DFT results

[DFT (PBEsol)] SrSc2HfO6 (#44): directional harmonic mean hole mass ⟨1/mh*⟩⁻¹ = 1.160 mₑ
[HSE06@PBE] SnSi4C5 (#156): calculated band gap Eg = 1.8 eV
[DFT (r2SCAN)] VI3O9 (P63): maximum spin magnetic moment on a single atom = 1.810 μ_B
[MACE-MPA-0 (machine-learned potential)] ScGaAl2O6 (#146) (remark: without LO-TO splitting): top zone-centre optical mode = 684 cm⁻¹
[DFT (PBE)] LiNbO3 (#12), -2.25% biaxial strain in (010), no Poisson relaxation: directional harmonic mean hole mass ⟨1/mh*⟩⁻¹ = 1.462 mₑ, energy relative to the unstrained structure = 5.699 meV/atom, average in-plane stress (tensile positive) = -3.175 GPa
[revPBE] C3Si5 (#156) (remark: doubtful: it includes the strain energy of another functional's geometry): formation energy per atom = 0.6 eV per atom
[DFT (PBEsol)] NaMgAs (#129) (remark: doubtful): low-frequency dielectric constant = 18
[LAK] PbS, two-dimensional crystal: electron affinity χ = 2.4 eV
[PET-MAD-S 1.6 (machine-learned potential)] Pb2GeSTe2 (P3m1): bulk modulus = 30 GPa
[Vashishta (force field)] SiO2 (#227), uniaxially strained by +2.4% along [111] (remark: without LO-TO splitting): top zone-centre optical mode = 546 cm⁻¹; vs experiment: unstrained SiO2 (rutile (stishovite), P42/mnm): highest zone-centre phonon 967 cm⁻¹ (Raman scattering)
[DFT (PBE)] W2Se3S, two-dimensional crystal, isotropic in-plane strain of +1.2% (remark: doubtful): IP = 5.1 eV
[SevenNet-0 (machine-learned potential)] Cd2SnGeO6 (#146): formation energy per atom = -1.5 eV per atom
[DFT (PBE)] GaVO4 (#65): directional harmonic mean hole mass ⟨1/mh*⟩⁻¹ = 1.894 mₑ
[PBE+D3(BJ)] LuCuH2F2 (#160): directional harmonic mean hole mass ⟨1/mh*⟩⁻¹ = 0.878 mₑ
[DFT (PBEsol)] Al5InN4As2 (Cm), +1.2% uniaxial strain along [001]: distance from indium to the furthest atom in its first coordination sphere = 2.166 Å, average lateral strain = -0.610 %
[DFT (PBE)] theta-Ni2Si: density = 7.303 g cm⁻³, mean distance to the closest neighbouring atom = 2.338 Å, length of lattice vector a = 3.913 Å, c lattice constant = 4.989 Å, average distance from the Ni site to its 8 nearest neighbors = 2.499 Å; vs experiment: density 7.91 g/cm³ (θ, hexagonal, high-temperature), a = 3.797, c = 4.898 Å (NiAs type)
[DFT-LDA] TaMoS4 (#187), (0001) biaxial strain, ε = +1%: density of states within about 0.2 eV of the Fermi energy = 0.400 states/eV per atom
[DFT (PBE)] Ca3ZnF8 (Cmmm): effective mass of electrons = 0.59 mₑ
[DFT (r2SCAN)] Cd2HgZn3S6 (#156): effective mass of electrons = 0.16 mₑ
[DFT-LDA] KScHf2O6 (#38) (remark: doubtful: it includes the strain energy of another functional's geometry): formation energy per atom = -3.5 eV per atom
[DFT (PBEsol)] Hf2VN3 (#10), (001) biaxial strain, ε = +1.2%: length of lattice vector a = 5.467 Å, lattice constant b = 3.145 Å, c lattice constant = 7.503 Å, density = 11.58 g cm⁻³, mean distance to the closest neighbouring atom = 2.156 Å, minimum first-shell coordination distance d_min of Hf = 2.115 Å
[DFT (r2SCAN)] Sr3Sn2O7 (#139): mean atomic volume = 14 Å³ per atom; vs experiment: Sr3Sn2O7 (Cmcm): volume 14.12 Å³/atom (diffraction)
[DFT (PBEsol)] MgAlSe2I (#10), [001]–[010] shear strain: +3.6%: mean distance to the closest neighbouring atom = 2.570 Å, minimum first-shell coordination distance d_min of Al = 2.437 Å, distance from aluminum to the furthest atom in its first coordination sphere = 2.511 Å
[DFT (PBEsol)] Zn2SSe (#160): calculated smallest valence-to-conduction band gap at the same k-point = 1.423 eV
[DFT (r2SCAN)] CaAl2C2 (#10) (remark: doubtful): mean distance to the closest neighbouring atom = 2.083 Å, c lattice constant = 5.710 Å, average distance from the Al site to its 3 nearest neighbors = 1.989 Å
[PET-OMat-S (machine-learned potential)] CrTiN2 (#123): bulk modulus = 214 GPa
[PET-OMat-S (machine-learned potential)] Ta2CuAl (#47): lowest ω_opt(Γ) (< 0 if imaginary) = 66.77 cm⁻¹
[PET-OMat-S (machine-learned potential)] La2Co3Cu3 (Pmmm), -2.4% biaxial strain in the (001) plane: mean atomic volume = 16 Å³ per atom
[DFT (PBE)] HfNb5N6 (C2/m), -0.75% uniaxial strain along [100]: length of lattice vector a = 16.11 Å, lattice constant b = 3.123 Å, c lattice constant = 5.526 Å, density = 9.165 g cm⁻³, mean distance to the closest neighbouring atom = 2.194 Å, minimum first-shell coordination distance d_min of Hf = 2.168 Å
[DFT-LDA] In6TeSe2S3 (#8): calculated smallest valence-to-conduction band gap at the same k-point = 0.207 eV
[DFT (PBE)] δ-TiH2 (Fm-3m), at 3 GPa: lowest ω_opt(Γ) (< 0 if imaginary) = 1140 cm⁻¹
[revPBE] RbAu (#221), (001) biaxial strain, ε = -1.5%: energy relative to the unstrained structure = 1.194 meV/atom, average in-plane stress (tensile positive) = -0.373 GPa